Calculations on Fe2P-type ZrO2 with DFT (r2SCAN) yield a volume of 10.0 A^3/atom. Measurements on ZrO2 (P21/c) find a volume of 11.88 Å³/atom (diffraction). Calculations on Al2N (R3m) with DFT (r2SCAN) yield a volume of 12.9 A^3/atom.